D022 VPt3 [I4/mmm] | PBEsol | ΔHf: -0.47 eV atom⁻¹; vs lab value: formation enthalpy -110 kJ/mol (direct synthesis calorimetry at 1473 K)
ordered Mg₀.₅Zn₀.₅Se [P3m1, #156], biaxial ε∥ = -1%, (0001) plane | revTPSS | volume per atom: 24.2 Å^3/atom
IrRhAg2 [P3m1] | PET-OMat-S (machine-learned potential) | G_VRH: 59.59 GPa | Hill Young's modulus EH: 158.8 GPa | elastic tensor component C11: 292.2 GPa | elastic tensor component C12: 127.5 GPa | elastic tensor component C13: 90.76 GPa | elastic tensor component C33: 237.6 GPa
L11 CuPt, under biaxial strain of +3% in the (0001) plane, other dimensions fixed | MEAM (force field) | frequency of the lowest Γ-point optical mode (negative values denote imaginary frequencies): 93.22 cm-1
RuWSi [F4̄3m, #216] | PBEsol | D(E) averaged from about 0.2 eV below to about 0.2 eV above EF: 0.135 states/eV per atom | G_VRH: 85.66 GPa | Hill Young's modulus EH: 230.0 GPa | elastic tensor component C11: 324.6 GPa | elastic tensor component C12: 203.0 GPa | elastic tensor component C44: 107.8 GPa
AlTaN₂ [P3m1, #156] | r2SCAN+D3(BJ)-ATM | D(E) averaged from about 0.2 eV below to about 0.2 eV above EF: 0.481 states/eV per atom | average Fermi velocity: 3.047 10⁵ m/s | unscreened plasma energy averaged over polarisation directions: 3.506 eV | ħω_p,ab: 3.369 eV | c-axis Drude plasma frequency: 3.767 eV | orientationally averaged ρλ figure of merit: 13.95 10⁻¹⁶ Ω m²
ordered Mg₀.₅Hg₀.₅S [P4̄m2, #115] | PET-MAD-S 1.6 (machine-learned potential) | G_VRH: 16.58 GPa | Hill Young's modulus EH: 45.31 GPa | elastic tensor component C11: 85.54 GPa | elastic tensor component C12: 36.80 GPa | elastic tensor component C13: 50.49 GPa | elastic tensor component C33: 63.81 GPa
A15 Nb3Sn [Pm-3n], +1% biaxial strain in the (001) plane | PBEsol | D(E) averaged from about 0.2 eV below to about 0.2 eV above EF: 1.315 states/eV per atom | average in-plane stress (tensile positive): 1.956 GPa